Calculated properties

crystal	space group	system	expt.	method	remark	result
RuB2-type OsB2	-	Mo_Os defect, 1 in 8	-	r²SCAN	doubtful: it includes the strain energy of another functional's geometry	substitution energy -0.8 eV
Ti2CN	R-3m	neutral N-on-C antisite, 28-atom cell, from the pure elements	-	GGA-PBEsol	-	defect formation energy -2.0 eV
GeSc2Te4	#119	-	-	GGA-PBEsol	-	volume 28 Å³/atom
Nb2CN	#166	neutral Va_N defect, 28-atom cell, from the pure elements	-	DFT-LDA	-	defect formation energy 1.8 eV
Sc2AsPO8	I-4m2	-	-	PBE0	doubtful: it includes the strain energy of another functional's geometry	energy of mixing from ScPO4 and ScAsO4 in the I41/amd structure 5.244 meV/atom
Ti2TaNbCo12	#139	-	-	PW91	doubtful: it includes the strain energy of another functional's geometry	energy of mixing from TiTaCo6 and TiNbCo6 in the P4/mmm structure 0.095 meV/atom
BPC2	P2221	(110) surface, 11.4 Å film	-	vdW-DF-cx	-	ionization energy 5.1 eV
GaAlNAs(11-20) slab	#156	5.3 Å film	-	GGA-PBEsol	-	calculated band gap 0.5 eV
In8N5P3	#156	S_P defect (site 3 of 3), 11.1% S	-	r²SCAN	-	lattice constant a 3.778 Å; lattice constant c 24.58 Å; mean distance from the doped site to its 4 nearest neighbours 2.564 Å; change in volume per atom 0.049 %
Li4Na2HgPb	#123	neutral Li_Hg defect, 32-atom cell	-	GGA-PBEsol	-	density of states within about 0.4 eV of the Fermi level 0.392 states/eV per atom
InGaO3	-	thin film exposing the (100) face, about 13 Å thick (on the ordered crystal's own axes)	-	r²SCAN	-	electron affinity 4.6 eV
ordered AlSe0.75S0.25	#156	Ge_Al defect (site 3 of 4), 1 in 16	-	r2SCAN+D3(BJ)	doubtful	substitution energy 2.0 eV
Ti4GaAlC2	#187	neutral N_i defect, 32-atom cell, from the pure elements	-	GGA-PBEsol	doubtful: it includes the strain energy of another functional's geometry	defect formation energy -1.3 eV
PbTe	-	thin film exposing the (001) face, about 10 Å thick	-	GGA-PBEsol	-	calculated smallest direct gap 0.759 eV
Fe3PtPdNi	#38	-	-	MACE-MPA-0 (machine-learned potential)	-	lowest optical phonon at the zone centre (negative if imaginary) 103.7 cm⁻¹
Ni2GeSi	Pmn21	-	-	GGA-PBEsol	-	bulk modulus 168 GPa
Sr3Sn2O7	#63	Sb_Sn defect, 1 in 4	-	DFT-LDA	doubtful: it includes the strain energy of another functional's geometry	substitution energy 1.5 eV
Ca2InN	#63	-	a = 3.532, b = 20.204, c = 4.969 Å (X-ray diffraction, on the paper's own axes); Ca2InN (orthorhombic): density = 3.915 g/cm³ (single crystal, 160 K, X-ray density from lattice parameters)	GGA-PBEsol	-	density 4.068 g/cm³; mean distance to the nearest neighbour 2.494 Å; lattice constant a 3.459 Å; lattice constant b 19.99 Å; lattice constant c 4.934 Å; mean distance from In to its 13 nearest neighbours 3.492 Å
graphite (C)	#194	P_C defect (site 1 of 2), 1 in 36	-	DFT-LDA	doubtful: it includes the strain energy of another functional's geometry	substitution energy 3.3 eV
Zr3Si3N8	#146	neutral F_i defect, 28-atom cell, from the pure elements	-	GGA-PBE	doubtful: it includes the strain energy of another functional's geometry	defect formation energy -1.8 eV
BaTaAu4Al4	#99	neutral Va_Au defect (site 1 of 3), 30-atom cell	-	vdW-DF-C09	-	density of states within about 0.4 eV of the Fermi level 0.450 states/eV per atom
HfTiS2Se2	#8	two-dimensional structure, 2 layers	-	LDA (VWN)	doubtful	density of states within about 0.2 eV of the Fermi level 0.112 states/eV per atom
TiNiGe	#62	-	-	DFT-LDA	doubtful: it includes the strain energy of another functional's geometry	energy of formation -0.8 eV/atom
CdInAlO4	#160	Pb_Al defect, 1 in 4	-	vdW-DF2	doubtful	net spin moment of the cell 0.112 μB; largest spin moment on one atom 0.024 μB